Computed values

crystal & symmetry & case & method & remark & result & lab value \\
\hline
Mo$_4$NbTi & No. 156 & - & HISS & doubtful: the average over energy may be far from the value at the Fermi level itself, and can even change the other way & mean density of states in a window of roughly ±0.2 eV centred on E$_F$ 0.712 states/eV per atom & - \\
CKNO & No. 160 & - & RPA@r2SCAN & - & heat of formation -1.05 eV atom⁻¹ & - \\
P$_2$PtSi & No. 115 & with the lattice vectors of NiSiP$_2$ & PBEsol & - & mean density of states in a window of roughly ±0.2 eV centred on E$_F$ 0.272 states/eV per atom; average Fermi velocity 6.160 10⁵ m/s; direction-averaged Drude plasma frequency 4.346 eV; ħω_p,ab 4.662 eV; Drude plasma frequency for light polarized along c 3.631 eV; product of resistivity and electron mean free path, averaged over directions 18.27 10⁻¹⁶ Ω m² & - \\
SeTi$_2$ & No. 194 & with the lattice vectors of Ti$_2$Te & r²SCAN & - & average nearest-neighbor distance ⟨d$_{NN}$⟩ 2.719 Å; average nearest-neighbor distance at the 6-coordinate Se site 2.719 Å & - \\
P$_2$Sb$_2$TaTi$_3$ & No. 156 & - & PBEsol & - & theoretical E$_g$ 0.00 eV & - \\
In4AlP4As & Imm2 & - & BEEF-vdW & doubtful: it includes the strain energy of another functional's geometry & heat of formation -0.28 eV atom⁻¹ & - \\
SnTe & No. 62 & at 4 GPa & rev-vdW-DF2 & - & cell volume per atom 28.6 Å³/atom & SnTe (Fm-3m) at ambient pressure: volume 31.45 Å³/atom (diffraction) \\
Sr6ZrO8 & Fm-3m & - & PBEsol & - & cell volume per atom 17.1 Å³/atom & - \\